DFT results

| compound | symmetry | system | method | remark | V/N [A^3/atom] | observed |
|---|---|---|---|---|---|---|
| WSeTe | P63mc | - | PBE+D3(BJ) | - | 22 | - |
| W3GeSi5 | Cm | - | PET-OMAD-S (machine-learned potential) | - | 14 | - |
| trigonal Ga2 Pb2 S5 | P-3m1 | - | DFT-LDA | - | 20 | - |
| H2HfTeO6 | R-3 | - | GGA-PBE | - | 9 | - |
| rhombohedral Ca1 O3 Ti1 | R3m | - | rigid-ion Morse (force field) | doubtful | 11 | Ca1 O3 Ti1 (Pnma): volume = 11.18 Å³/atom (diffraction) |
| trigonal Mo1 N2 V1 | P-3m1 | - | r²SCAN | - | 9 | - |
| trigonal La1 O3 Y1 | P3m1 | at 5 GPa | GGA-PBEsol | - | 14 | - |
| Li2CoMn3O8 | R-3m | +3% uniaxial strain along [11-20] | GGA-PBE | - | 10 | - |
| hexagonal Ag3 Bi2 Cs3 | P-6m2 | - | GGA-PBEsol | - | 39 | - |
| hexagonal Cs1 In1 O2 | P6_3/mmc | at 4 GPa | DFT-LDA | - | 16 | - |
| orthorhombic In2 K1 Sb2 Y1 | Pmm2 | at 3 GPa | PET-MAD-S 1.6 (machine-learned potential) | doubtful: it relaxed to a cell whose proportions differ from the given one's by over 8% | 27 | - |
| cubic SrTiO3 | Pm-3m | +2.25% uniaxial strain along [111] | rigid-ion Morse (force field) | - | 12 | unstrained SrTiO3 (Pm-3m): volume = 11.91 Å³/atom (diffraction) |
| orthorhombic Pb2 Se1 Te1 | Pmc2_1 | - | rVV10 | - | 34 | - |
| orthorhombic Ge2 Ni1 Si2 Ta1 | F222 | - | DFT-LDA | - | 14 | - |
| Ge5Si3 | P3m1 | -1% uniaxial strain along [11-20] | PET-OMAD-S (machine-learned potential) | - | 21 | - |
| monoclinic Mo2 Re1 S6 | Cm | -1.5% biaxial strain in the (001) plane | PBE+D3(BJ) | - | 17 | - |